Crystal  Symmetry  Case  Theory  Remark  Computed band gap Eg [eV]  observed
Cu1 Hf1 In1 Pt1  F-43m, #216  -  HSEsol+SOC  -  0.00  -
In1 Se3 Y1  P21/m, #11  -  HSE06  -  2.25  -
Al1 Pt1 Y2(110) surface  P4/mmm, #123  7.5 Å film  HSE06  -  0.00  -
Ir2Pt  -  (010) film, about 12 Å thick, with Co for the outermost Ir  GGA-PBEsol  -  0.00  -
CsCl-type YbIr(110) surface  -  9.3 Å film  N12  4f levels left out  0.00  -
I4 In2 Sr1(100) surface  C2/m, #12  6.1 Å film  r²SCAN  -  2.84  -
Au1 Rb1 S2 Se1(100) surface  C2/c, #15  12.1 Å film  sX-LDA  doubtful: the cells may differ in a second way, such as a distortion that only some of them made, so their differences needn't come from the stated change  2.21  -
Al1 Ni3 Pd3 Pt1  C2/c, #15  -  HSEsol  -  0.00  -
Cl3 Hg1 Tl1(001) surface  Pnma, #62  13.9 Å film  HISS  -  4.28  bulk Cl3 Hg1 Tl1 (Pnma): band gap 2.74 eV (single crystal, 292 K, optical absorption edge)
Cu1 La3 Pt1  C2/m, #12  -  HSEsol  -  0.00  -
Ag1 Au1(11-20) surface  P-6m2, #187  4.3 Å film  WC  -  0.00  -
Al2 Ba3 O6  I4/mmm, #139  -  r²SCAN  -  1.94  -
ScNbP  Pnma  (010) surface, 5.3 Å film  r²SCAN  -  0.00  -
Co2 Fe3 Mn2  -  (110) film, about 11 Å thick (on the ordered crystal's own axes), with Pt for the outermost Co  HSE06  -  0.00  -
Hg1 K2 Te2(110) surface  C2/m, #12  14.6 Å film  HISS  -  2.74  -
MoWPt6Cu4  I4/mmm  -  GGA-PBEsol  -  0.00  -
Cs2PdS2  Immm  -  r2SCAN+SOC  -  1.28  -
La3 Sb2 Sn1  Immm, #71  -  HSE12s  -  0.00  -
ordered GaP0.2As0.4Sb0.4(010) surface  Cm, #8  6.1 Å film  HISS  -  0.90  -
Ag1 Cu10 Pt1  I4/mmm, #139  -  HSE06  -  0.00  -
Cl3 Li2 Tl1  -  (010) film, about 8 Å thick (on the ordered crystal's own axes), with Cs for the outermost Tl  HSE06  -  5.21  -
Hf4ZrC2N3  C2/m  (100) surface, 18.6 Å film  r²SCAN  -  0.00  -
RuBiSb  P21/c  (010) surface, 10.2 Å film  HLE16  -  0.00  -
chalcopyrite silver gallium sulfide  I-42d, #122  -  B1WC  -  2.09  band gap 2.73 eV (direct)